DFT results

## MnSbTe2I (P3m1)
HSE06 results
theoretical direct band gap: 1.39 eV

## Ba3Hf2O7 (I4/mmm)
HSE06 results
theoretical direct band gap: 5.29 eV

## kesterite Ag2ZnGeS4
HSE06 results
theoretical direct band gap: 2.16 eV
experiment: Ag2ZnGeS4 (tetragonal, I-42m): band gap = 2.5 eV

## Cs2I3(HF2) (C2/m)
rev-vdW-DF2 results
theoretical direct band gap: 1.73 eV

## Sr3Hf2(CN2)7 (C222_1)
HSE06 results
theoretical direct band gap: 4.23 eV

## YAgTe2 (P3m1)
HSE06 results
theoretical direct band gap: 2.47 eV
theoretical density: 5.86 g cm⁻³
E_hull (compound itself excluded from the hull): 11 meV/atom
experiment: density = 6.6 g/cm³ (trigonal, CuScS2 type, X-ray)

## anticotunnite dilithium sulfide
HSE06 results
theoretical direct band gap: 5.15 eV

## sodium metagermanate (Cmc2_1)
r²SCAN results
theoretical direct band gap: 4.06 eV

## AcAl2H (P3m1)
HSE06 results
theoretical direct band gap: 0.73 eV

## CsCuIn2S4 (P-4m2)
HSE06 results
theoretical direct band gap: 1.50 eV

## Sc2O2ICl (Pmm2)
HSE06 results
theoretical direct band gap: 3.29 eV

## AgPbTeI (P3m1)
HSE06 results
theoretical direct band gap: 1.72 eV

## CsPdTlAs2 (Cmcm)
HSE06 results
theoretical direct band gap: 1.03 eV

## CsBi2CuS4 (Cmc2_1)
HSE06 results
theoretical direct band gap: 1.27 eV

## cubic dipotassium hexabromoplatinate (Fm-3m)
HSE06 results
theoretical direct band gap: 2.12 eV

## LaBiO2Te (I41/amd)
HSE06 results
theoretical direct band gap: 1.92 eV

## samarium orthochromite (Pnma)
HSE06 results
remark: 4f levels left out
theoretical direct band gap: 4.49 eV

## divanadium pentoxide (C2)
HSE06 results
theoretical direct band gap: 3.08 eV
experiment: V2O5 (Pmmn): smallest direct gap = 2.3 eV (powder, diffuse reflectance)

## gallium monoselenide (C2/m)
HSE06 results
theoretical direct band gap: 2.24 eV
experiment: GaSe (mixed γ-ε): smallest direct gap = 2.13 eV (single crystal, 1.5 K, at zone centre, mixed γ-ε stacking, exciton series fit)

## cubic double perovskite Ba2CaMoO6
HSE06 results
theoretical direct band gap: 3.51 eV

## osmium digermanide (C2/m)
HSE06 results
theoretical direct band gap: 0.77 eV

## TlSbAs4S2 (Pc)
HSE06 results
theoretical direct band gap: 1.32 eV

## Li2Ca3Ge2Te6 (R-3m)
HSE06 results
theoretical direct band gap: 2.12 eV
theoretical band gap in the presence of spin-orbit coupling: 1.93 eV

## BaSn4Te5 (I4/mmm)
HSE06 results
theoretical direct band gap: 0.73 eV